Simulation summary

(100) Al<sub>6</sub>P<sub>3</sub>As<sub>2</sub>Sb surface (C2, no. 5), t<sub>film</sub> = 6.0 Å; HSE03; electron affinity χ 5.06 eV
ScHf<sub>3</sub>N<sub>4</sub> (Pm-3m, no. 221); DFT (r2SCAN); maximum phonon frequency at Γ (simulation cell) 512.1 cm⁻¹; ΔH<sub>mix</sub> relative to HfN (Fm-3m) and ScN (Fm-3m) -53.83 meV atom⁻¹
HfGeO<sub>4</sub> (F222, no. 22); MACE-MPA-0 (machine-learned potential); volume per atom 12.6 Å3/atom [lab value: HfGeO4 (I41/a): volume 10.34 Å³/atom (diffraction)]
NaSbSeTe (R3m), (11-20) surface, 4.2 Å film; DFT (PBEsol); surface energy per unit area 0.24 J/m²
Ni<sub>5</sub>Zr (F-43m, no. 216); DFT (LDA); a 6.540 angstrom [lab value: a = 6.702 Å (C15b)]
argutite (GeO<sub>2</sub>), (100) facet, t<sub>film</sub> = 6.6 Å; DFT (LDA); electron affinity χ 6.55 eV
phi-In<sub>2</sub>Ag (I4/mcm, no. 140), Cd atom occupying an In lattice site, doped with 25% cadmium; DFT (r2SCAN); a 6.918 angstrom; c lattice constant 5.556 angstrom; doped-site bond distance d<sub>avg</sub>, averaged over the 15 nearest neighbours 3.358 angstrom; relative change in volume per atom -1.560 %
(110) AgSe surface (F-43m, no. 216), t<sub>film</sub> = 6.2 Å; DFT (PBEsol); mean nearest-neighbor separation 2.494 angstrom; slab thickness d between the centres of the outermost atoms 4.577 angstrom; shortest nearest-neighbor distance 2.476 angstrom